Within r2SCAN+rVV10, Pt$_{4}$Zr$_{2}$HfGe$_{4}$ (Immm) is found to have a V/N of 17.0 Å^3/atom. GaCu$_{2}$AuS$_{4}$ (P1) was studied in DFT-r2SCAN, where its ΔE$_{f}$ equals -0.38 eV atom⁻¹. In$_{3}$Ni$_{4}$Ti (I4/mmm) was studied in MACE-MPA-0 (machine-learned potential), where its ΔE$_{f}$ equals -0.21 eV atom⁻¹. Ga$_{2}$CoSSe$_{3}$ (P1) was studied in DFT-PBEsol (remark: not the ground state; doubtful: the gap is so narrow that the bands may be inverted), where its direction-averaged hole mass m$_{h}$ (harmonic mean) equals 1.486 m₀. SnFeY$_{3}$ (Pm-3m) was studied in DFT-r2SCAN, where its density of states within about 0.2 eV of the Fermi energy equals 0.669 states/eV per atom. Within SOGGA11, AlNi$_{2}$ (I4/mmm) is found to have a density of states within about 0.2 eV of the Fermi energy of 0.728 states/eV per atom and a Fermi velocity averaged over the Fermi surface of 3.596 10⁵ m/s. Within DFT-PBEsol, TaCu3Al (Cmcm) is found to have a ΔE$_{f}$ of -0.05 eV atom⁻¹. Within PET-OMat-S (machine-learned potential), Cs2CaMn2Te4 (C2/m) (+0.8% biaxial strain in the (010) plane) is found to have a V/N of 38.5 Å^3/atom. rhombohedral FrCrTe₂ (R-3m, #166) was studied in DFT-HSE06, where its net magnetic moment μ equals 0.75 μ_B/atom. As measured, AgInSe2 (I-42d) has a volume of 27.27 Å³/atom (diffraction). chalcopyrite silver indium selenide (I-42d) was studied in DFT-HSE06, where its V/N equals 28.2 Å^3/atom. Within DFT (LDA), RuVHf$_{2}$ (P4/mmm) (remark: not the ground state; doubtful: it includes the strain energy of another functional's geometry) is found to have a ΔE$_{f}$ of -0.25 eV atom⁻¹. Sc2SiSe (R-3m) was studied in optB86b-vdW, where its density of states within about 0.2 eV of the Fermi energy equals 0.240 states/eV per atom and its Fermi velocity averaged over the Fermi surface equals 4.988 10⁵ m/s.